Computed values

crystal & space group & system & functional & IP [eV] & observed \\
\hline
LiSbSe2(010) & Cm & 8.4 Å thick & DFT (LDA) & 5.00 & - \\
Li2Sr2CTe & Pmn21 & (100) surface, 4.1 Å film & DFT-PBEsol & 2.24 & - \\
Al2O3 (alumina) & Pnnm & (010) surface, 19.4 Å thick & DFT-PBE & 7.42 & - \\
HfSiTe4(110) & Cmc21 & 11.4 Å thick & hybrid DFT (HSE06) & 5.07 & - \\
ordered Hg0.25Mg0.75S0.5Se0.5(11-20) & P3m1 & 6.2 Å thick & DFT (r2SCAN) & 6.12 & - \\
KI (potassium iodide) & Pm-3m & (110) surface, 12.3 Å thick & PBE+D4 & 5.04 & KI (Fm-3m): ionisation energy 7.3 eV (photoemission threshold) \\
SnGe2Se2Te(11-20) & P3m1 & 8.3 Å thick & DFT-PBE & 4.84 & - \\
ordered AlTe0.5Se0.5 & - & As_Te defect (site 3 of 3) in a sheet, doped with 16.7% arsenic & PBE+D3(BJ) & 5.08 & - \\
Ta2O5 & Pmmn & (010) surface, 19.5 Å film & DFT-PBEsol & 5.64 & - \\
SnZrS4(110) & Imma & 7.6 Å thick & DFT-PBEsol & 5.98 & - \\
ordered Ga0.8Al0.2As(100) & Imm2 & 4.0 Å thick & DFT-PBEsol & 5.33 & - \\
Zn2BaP2(100) & I4/mmm & 5.9 Å thick & AM05 & 3.54 & Zn2BaP2 (I4/mmm): ionisation energy 4.9 eV (powder, photoelectron yield spectroscopy) \\